{"formula": "cubic IrMn7", "sg": "Fm-3m", "case": "ε = +1% along [001], all other strain components zero", "xc": "DFT (PBEsol)", "remark": "doubtful", "average DOS within approximately ±0.2 eV of the Fermi level [states/eV per atom]": 1.537}
{"formula": "Y3Ni2AuAl3", "sg": "P-62m", "xc": "DFT (r2SCAN)", "average DOS within approximately ±0.2 eV of the Fermi level [states/eV per atom]": 0.694}
{"formula": "rhombohedral Sc4Ag2AuAl", "sg": "R-3m", "xc": "vdW-DF3-opt2", "average DOS within approximately ±0.2 eV of the Fermi level [states/eV per atom]": 0.856}
{"formula": "tetragonal UCo2Ge2", "sg": "I4/mmm", "case": "biaxially strained by +2.4% in the (001) plane, cell otherwise fixed", "xc": "hybrid DFT (HSE06)", "average DOS within approximately ±0.2 eV of the Fermi level [states/eV per atom]": 0.339, "spin polarisation near the Fermi level [%]": 41.66, "maximum site-projected spin moment [Bohr magnetons]": 2.546}
{"formula": "Pb2FeTaO6", "sg": "P4/mmm", "xc": "DFT (PBEsol)", "remark": "not the ground state", "average DOS within approximately ±0.2 eV of the Fermi level [states/eV per atom]": 0.312, "spin polarisation near the Fermi level [%]": -46.85, "maximum site-projected spin moment [Bohr magnetons]": 3.256, "experimental value": "Pb2FeTaO6 (alloy, R3m): ordered moment 3.08 μB (for Fe, 10 K, neutron powder diffraction)"}
{"formula": "rhombohedral PbZn4Te5", "sg": "R-3m", "xc": "TASK", "remark": "doubtful", "average DOS within approximately ±0.2 eV of the Fermi level [states/eV per atom]": 0.160}
{"formula": "orthorhombic NiPt", "sg": "Pmma", "case": "P = 3 GPa", "xc": "DFT (r2SCAN)", "average DOS within approximately ±0.2 eV of the Fermi level [states/eV per atom]": 0.913, "mean carrier speed at the Fermi energy [10⁵ m/s]": 3.555, "spin polarisation near the Fermi level [%]": -62.85, "maximum site-projected spin moment [Bohr magnetons]": 0.937, "experimental value": "Ni0.5Pt0.5 (alloy, Fm-3m) at ambient pressure: ordered moment 0.28 μB (for Ni, magnetic diffuse neutron scattering)"}
{"formula": "hexagonal Ti4CrAlN2", "sg": "P-6m2", "xc": "PBEsol+SOC", "average DOS within approximately ±0.2 eV of the Fermi level [states/eV per atom]": 0.680, "maximum site-projected spin moment [Bohr magnetons]": 2.182, "maximum absolute local orbital moment [Bohr magnetons]": 0.016}
{"formula": "rhombohedral Pt2HgSn4", "sg": "R-3m", "xc": "DFT (r2SCAN)", "average DOS within approximately ±0.2 eV of the Fermi level [states/eV per atom]": 0.328}
{"formula": "hexagonal VZnGa", "sg": "P63/mmc", "xc": "OFR2", "average DOS within approximately ±0.2 eV of the Fermi level [states/eV per atom]": 0.624, "spin polarisation near the Fermi level [%]": 31.15, "maximum site-projected spin moment [Bohr magnetons]": 1.170}
{"formula": "trigonal Zr2Nb2CN", "sg": "P3m1", "case": "at the lattice parameters of Ta2Nb2CN", "xc": "DFT (PBEsol)", "average DOS within approximately ±0.2 eV of the Fermi level [states/eV per atom]": 0.592}
{"formula": "tetragonal Ta5Nb3", "sg": "P4/mmm", "case": "biaxially strained by +1.5% in the (001) plane, cell otherwise fixed", "xc": "SOGGA", "average DOS within approximately ±0.2 eV of the Fermi level [states/eV per atom]": 1.457, "average in-plane stress (σxx + σyy)/2 (tensile > 0) [GPa]": 6.475}
{"formula": "MoTa2Se4", "sg": "C2/m", "xc": "BLYP", "average DOS within approximately ±0.2 eV of the Fermi level [states/eV per atom]": 0.550}
{"formula": "tetragonal Hf2NbSb", "sg": "P4/mmm", "xc": "DFT (PBEsol)", "average DOS within approximately ±0.2 eV of the Fermi level [states/eV per atom]": 0.623, "mean carrier speed at the Fermi energy [10⁵ m/s]": 4.273}
{"formula": "trigonal PtCo4Pd", "sg": "P3m1", "xc": "OFR2", "average DOS within approximately ±0.2 eV of the Fermi level [states/eV per atom]": 0.790, "spin polarisation near the Fermi level [%]": -58.04, "maximum site-projected spin moment [Bohr magnetons]": 1.871}
{"formula": "HfCu4Zn", "sg": "F-43m", "xc": "DFT (r2SCAN)", "average DOS within approximately ±0.2 eV of the Fermi level [states/eV per atom]": 0.170}